Simulation summary

Calculations on 3R-WS₂ (strained +6.75% in shear between [11-20] and [0001]) with MACE-MPA-0+D3(BJ) (machine-learned potential) yield a min. optical phonon freq. at Γ (imag. as negative) of 274.4 cm^-1.

Calculations on Pt₁₀SnGe (P-1) with DFT (LDA) (remark: doubtful: it includes the strain energy of another functional's geometry) yield a formation energy per atom of -0.16 eV/atom.

With DFT-PBEsol, we obtain for ScBa2TaO6 (Amm2) (remark: doubtful) a me* of 0.48 m_e.

Calculations on Ca₂NiRh (Immm) with DFT-PBEsol yield a volume per atom of 18.9 Å³/atom.

With DFT-r2SCAN, we obtain for Ca₃SeC₃ (P-6m2) (+2% (0001) biaxial strain) an energy relative to the unstrained structure of 7.624 meV/atom and a mean in-plane stress (negative in compression) of 3.183 GPa.

Calculations on orthorhombic perovskite LaGaO₃ (strained +1.5% in shear between [001] and [010]) with DFT-HSE06 yield a calculated minimum vertical band gap of 5.558 eV, an energy relative to the unstrained structure of 0.861 meV/atom and a τ_shear of 1.560 GPa. When unstrained LaGaO3 (orthorhombic perovskite, Pnma) is measured, the band gap is 4.4 eV.

With DFT-PBEsol, we obtain for SrAl2O4 (P21) a static εr of 9.4.

Calculations on Mg2CdSe2Te (Cmc21) with PET-OMat-S (machine-learned potential) yield an incompressibility of 41 GPa.

With DFT-HSE06, we obtain for SrMgAu₂Ga₂ (P-3m1) a min. optical phonon freq. at Γ (imag. as negative) of 56.43 cm^-1.

With PBEsol+U, we obtain for scheelite-type BaMoO₄ (I4₁/a) (+1.6% [100] uniaxial strain) a calculated minimum vertical band gap of 4.292 eV. As measured, unstrained BaMoO4 (scheelite, I41/a) has an optical gap of 4.47 eV (powder, ball-milled 30 min at 850 rpm, crystallite size 27 nm, UV-Vis absorption).

With DFT-PBEsol, we obtain for LaRu₂Si₂N (I4/mmm) a min. optical phonon freq. at Γ (imag. as negative) of 79.16 cm^-1.

Calculations on TiPt3In2 (P4/mmm) (on the lattice of TiRh3In2) with AM05 yield an electronic DOS in a window of about ±0.2 eV centered on the Fermi energy of 0.578 states/eV per atom.

With DFT-r2SCAN, we obtain for La₂PdCu (Amm2) a resistivity ρ at 300 K of 59.7 μΩ·cm.

With DFT-PBEsol, we obtain for Pd3SeS5 (P3m1) (remark: doubtful) an electronic DOS in a window of about ±0.2 eV centered on the Fermi energy of 0.376 states/eV per atom.

Calculations on hexagonal WC (P-6m2) (+3% (11-20) biaxial strain) with DFT-HSE06 yield a calculated energy gap of 0.00 eV. When unstrained WC (P-6m2) is measured, the band gap is 0 eV (a metal, no gap).

With PBEsol+D3(BJ), we obtain for CuAuZnGeTe₄ (I-4) an electronic DOS in a window of about ±0.2 eV centered on the Fermi energy of 0.108 states/eV per atom.

With WC, we obtain for Mg₂Pd₂Al (Immm) a calculated energy gap of 0.00 eV.

With DFT-HSE06, we obtain for Zr₆AgGa (Pm-3) an electronic DOS in a window of about ±0.2 eV centered on the Fermi energy of 0.836 states/eV per atom.

With DFT-HSE06, we obtain for BaPbW₂O₆ (Fm-3m) (remark: doubtful: the cell and its end members may not have kept one structure) an enthalpy of mixing ΔH_mix from the Pm-3m end members BaWO₃ and PbWO₃ of 0.814 meV/atom.

Calculations on alpha-PtO₂ (P-3m1) with DFT (LDA) yield a volume per atom of 10.8 Å³/atom.

With DFT (LDA), we obtain for GaAs (P4₂/mnm) (+2.4% (001) biaxial strain) a volume per atom of 24.3 Å³/atom. When unstrained GaAs (F-43m) is measured, the volume is 22.59 Å³/atom (diffraction).

With DFT-HSE06, we obtain for W₃V (Cmmm) a calculated energy gap of 0.00 eV.

Calculations on TeSePtS₆ (Cm) with HSE06+D3(BJ) yield a directionally averaged hole effective mass (harmonic mean) of 0.776 m_e and a frequency of the highest optical mode at Γ in the computed cell of 367.3 cm^-1.

With PET-OMAD-S (machine-learned potential), we obtain for Cs₃K₂AgSb₂ (R-3m) (-3% (0001) biaxial strain) (remark: without LO-TO splitting) a highest optical phonon frequency at Γ of 173 cm^-1.